r²SCAN gives copper (8 GPa) an average volume per atom of 10.9 Å^3/atom. In the lab, Cu (Fm-3m) at ambient pressure shows a volume of 11.81 Å³/atom (diffraction).
PBEsol gives SnGe₄Si (space group #119) an average volume per atom of 24.2 Å^3/atom.
PET-OMat-S (machine-learned potential) gives bcc elemental barium (1.5 GPa) an average volume per atom of 55.3 Å^3/atom. When Ba (Im-3m) at ambient pressure is measured, the volume is 63.44 Å³/atom (300 K, diffraction).
GFN1-xTB (tight binding) gives alpha-elemental tin (uniaxially strained by -2.4% along [110]) an average volume per atom of 34.1 Å^3/atom. Experimentally, unstrained Sn (Fd-3m) has a volume of 34.19 Å³/atom (diffraction).
PBEsol predicts that Na₄I₃Cl (space group #221) has an average volume per atom of 30.7 Å^3/atom.
r²SCAN predicts that rutile ruthenium oxide (uniaxially strained by -0.5% along [110]) has an average volume per atom of 10.4 Å^3/atom. When unstrained RuO2 (P42/mnm) is measured, the volume is 10.45 Å³/atom (diffraction).
PET-OMAD-S (machine-learned potential) predicts that MgCd₃Te₄ (space group #8) has an average volume per atom of 34.0 Å^3/atom.
LDA predicts that Heusler YCu₂In has an average volume per atom of 16.8 Å^3/atom. In experiments on it, the volume is 17.98 Å³/atom (diffraction).
rev-vdW-DF2 gives CsCl-type RhMg an average volume per atom of 14.9 Å^3/atom. In the lab, it shows a volume of 14.88 Å³/atom (diffraction).
r²SCAN+D3(BJ) predicts that TiNbCP (space group #123) has an average volume per atom of 13.1 Å^3/atom.
LDA predicts that nickeline (nickel monoarsenide) (space group #194) has an average volume per atom of 13.5 Å^3/atom. When it is measured, the volume is 14.07 Å³/atom (diffraction).
PET-OMAD-S (machine-learned potential) gives B3 beryllium monosulfide (3 GPa) an average volume per atom of 13.7 Å^3/atom.
PBEsol gives KCuTe (space group #129) an average volume per atom of 26.1 Å^3/atom. When KCuTe (P63/mmc) is measured, the volume is 28.57 Å³/atom (diffraction).
PBEsol predicts that O3-NaRhO₂ (+3% biaxial strain parallel to (0001)) has an average volume per atom of 11.1 Å^3/atom. In experiments on unstrained NaRhO2 (R-3m), the volume is 10.75 Å³/atom (diffraction).
vdW-DF-cx gives LiTlGe (space group #216) an average volume per atom of 23.0 Å^3/atom.
PBEsol predicts that Au (space group Fm-3m) has an average volume per atom of 17.0 Å^3/atom. Experiment gives it a volume of 16.96 Å³/atom (diffraction).
PBEsol predicts that full-Heusler ScPd₂Sn has an average volume per atom of 17.1 Å^3/atom. Experiment gives it a volume of 17.19 Å³/atom (diffraction).
r²SCAN gives aluminium (+1.5% biaxial strain parallel to (001)) (remark: doubtful: the k-mesh, or the interpolation on it, may be too coarse) an average volume per atom of 16.3 Å^3/atom. When unstrained Al (Fm-3m) is measured, the volume is 16.60 Å³/atom (diffraction).
RPBE gives HfPtSi (space group #216) (-0.75% biaxial strain parallel to (111)) an average volume per atom of 19.1 Å^3/atom. In the lab, unstrained HfPtSi (Pnma) shows a volume of 15.91 Å³/atom (diffraction).
PBEsol predicts that Al₂BAs₃ (space group #119) (-1.5% biaxial strain parallel to (110)) has an average volume per atom of 19.3 Å^3/atom.
r²SCAN predicts that B2 RuAl (space group Pm-3m) (-2% biaxial strain in the (001) plane) has an average volume per atom of 13.0 Å^3/atom. In experiments on unstrained RuAl (Pm-3m), the volume is 13.39 Å³/atom (diffraction).
SevenNet-0 (machine-learned potential) gives NiMo (space group #221) an average volume per atom of 13.4 Å^3/atom.
LDA gives CsCl-type MgAg an average volume per atom of 17.0 Å^3/atom. When it is measured, the volume is 18.00 Å³/atom (diffraction).
PBE+D3 predicts that KLiBr₂ (space group #123) has an average volume per atom of 29.6 Å^3/atom.